First-principles data

Within LAK, rutile VO2 in No. 136 (uniaxial strain ∥ [110]: +2%, transverse dimensions constant) is found to have a density of states within about 0.2 eV of the Fermi level of 0.424 states/eV per atom, a spin polarisation near the Fermi level of 100 % and a largest spin moment on one atom of 1.162 μB.
TiRuRhGe in No. 216 was studied in vdW-DF2 (remark: without LO-TO splitting), where its highest zone-center phonon equals 191 cm-1.
Sn3GeSi in No. 160 (strained +5.4% in shear between [1-100] and [0001]) was studied in HSE06, where its energy relative to the unstrained cell equals 8.454 meV/atom and its shear stress equals 1.729 GPa.
Within r2SCAN, Sr4SnTe5 in No. 139 (-1.5% uniaxial strain parallel to [001]) is found to have a mean transverse strain of 0.162 %.
2H-YCuO2 in P63/mmc (+1.6% biaxial strain in the (10-10) plane, other dimensions held) was studied in PBE0, where its calculated smallest direct gap equals 4.883 eV.
Within PBEsol, Ba2PtH4 in I4/mmm (remark: without LO-TO splitting) is found to have a highest zone-center phonon of 1967 cm-1.
Within HSE06, Ta5Sn in No. 65 is found to have a density of states within about 0.2 eV of the Fermi level of 0.458 states/eV per atom, a shear modulus (Hill average) of 81.56 GPa, a Young's modulus (Hill average) of 215.0 GPa, a Poisson's ratio (Hill average) of 0.318, a longitudinal speed of sound in a polycrystal of 4.464 km/s and a transverse speed of sound in a polycrystal of 2.305 km/s.
SrIr2B2 in No. 70 was studied in HSE12s, where its volume equals 15.1 Å³/atom. Experiment gives SrIr2B2 (Fddd) a volume of 15.19 Å³/atom (diffraction).